First-principles data

Calculations on Cu3Mo3Rh2 (R32, rhombohedral) with MACE-MPA-0 (machine-learned potential) yield a heat of formation of 0.17 eV atom⁻¹. With DFT (LDA), we obtain for Ge3O8Pb (C2/m, monoclinic) (lattice parameters set to SnGe3O8 values) an average electron effective mass of 0.21 m0. With DFT-PBEsol, we obtain for Cs2CeBr6 (P-3m1) a bulk modulus of 12 GPa. Calculations on AsCo2Ni9 (P4/mmm, tetragonal) ((001) plane strained biaxially by -2.4%, remaining dimensions unchanged) with DFT-r2SCAN yield a D(E) averaged from about 0.4 eV below to about 0.4 eV above EF of 0.936 states/eV per atom, a spin polarization P close to the Fermi level of -65.00 % and a maximum local spin moment of 1.980 Bohr magnetons. Calculations on Cr2CuS4 (C2/m, monoclinic) with PET-OMat-S (machine-learned potential) (remark: not the ground state) yield a heat of formation of -0.55 eV atom⁻¹. Calculations on FeIr4 (C2/m, monoclinic) (-2% (001) biaxial strain) with DFT-PBEsol yield a D(E) averaged from about 0.4 eV below to about 0.4 eV above EF of 0.956 states/eV per atom, a maximum local spin moment of 2.207 Bohr magnetons, an E_strain of 22.75 meV/atom and an average in-plane stress (tensile positive) of -13.94 GPa. Calculations on BrIKRb (P4/mmm, tetragonal) (-0.8% (110) biaxial strain) with DFT-PBEsol yield a lowest zone-centre optic mode frequency (negative when imaginary) of 26.54 1/cm, an average ε∞ of 2.770 and a polarization-averaged long-wavelength refractive index of 1.664. With PET-OMAD-S+D3(BJ) (machine-learned potential), we obtain for BrHf2IN2 (Pmm2, orthorhombic) a Voigt–Reuss–Hill shear modulus of 34.38 GPa, a Hill-averaged Young's modulus of 84.26 GPa and an isotropic Poisson ratio (VRH) of 0.226. Calculations on CaO6Zn5 (P3m1, trigonal) with DFT-HSE06 yield a computed smallest valence-to-conduction band gap at the same k-point of 2.453 eV. Calculations on InSr (Pm-3m, cubic) with DFT (LDA) (remark: doubtful: it includes the strain energy of another functional's geometry) yield a heat of formation of -0.47 eV atom⁻¹. With OFR2, we obtain for Mo6Pt7 (R-3m) a D(E) averaged from about 0.4 eV below to about 0.4 eV above EF of 0.873 states/eV per atom. Calculations on Co4Ga3Mn (Pmmm, orthorhombic) (+0.8% (100) biaxial strain) with PET-OMat-S (machine-learned potential) yield a volume per atom of 12.0 Å^3/atom. Calculations on MnNiTe (R3m, rhombohedral) (lattice parameters set to MnPdTe values) with DFT-r2SCAN yield a maximum local spin moment of 4.153 Bohr magnetons. Calculations on Mg4Sn3S7 (Imm2) (at 0.5 GPa) with PET-OMat-S+D3(BJ) (machine-learned potential) yield a volume per atom of 20.1 Å^3/atom. With DFT-PBEsol, we obtain for Ag5Sn2 (P-1, triclinic) a heat of formation of 0.00 eV atom⁻¹. With vdW-DF-cx, we obtain for Cu2F5Pd (C2/m, monoclinic) (remark: doubtful: it includes the strain energy of another functional's geometry) a heat of formation of -1.14 eV atom⁻¹. With PET-OMat-S (machine-learned potential), we obtain for Cl6In2NaTi (R-3, rhombohedral) a bulk modulus of 16 GPa. Calculations on NbS5Ta (P4/nmm, tetragonal) with DFT-PBEsol yield a theoretical density of 4.115 g/cm^3, a mean nearest-neighbour (NN) spacing of 2.251 angstrom, a lattice constant a of 8.473 angstrom, a cell parameter along the c axis of 4.880 angstrom and a mean distance between the S site and its first-shell neighbors of 2.329 angstrom. With DFT-PBEsol, we obtain for Cd3Zn3Se5Te (P3m1) (-0.8% biaxial strain in the (0001) plane) an average electron effective mass of 0.06 m0. With DFT-HSE06, we obtain for InPb2 (I4/mmm, tetragonal) a computed electronic band gap of 0.00 eV. Calculations on ScTe (P63/mmc, hexagonal) (+1.5% (10-10) biaxial strain) with DFT-PBEsol yield a volume per atom of 24.6 Å^3/atom. In the lab, unstrained ScTe (P63/mmc) shows a volume of 24.71 Å³/atom (293 K, diffraction). With DFT-PBEsol, we obtain for C2Hf7N2Nb (Pmm2, orthorhombic) a volume per atom of 15.2 Å^3/atom. With DFT (LDA), we obtain for C8H6N2O2Se4 (P-1, triclinic) (+0.8% (100) biaxial strain) (remark: doubtful) an average electron effective mass of 0.63 m0. With optPBE-vdW, we obtain for CoCuSn6 (R-3, rhombohedral) a heat of formation of 0.07 eV atom⁻¹.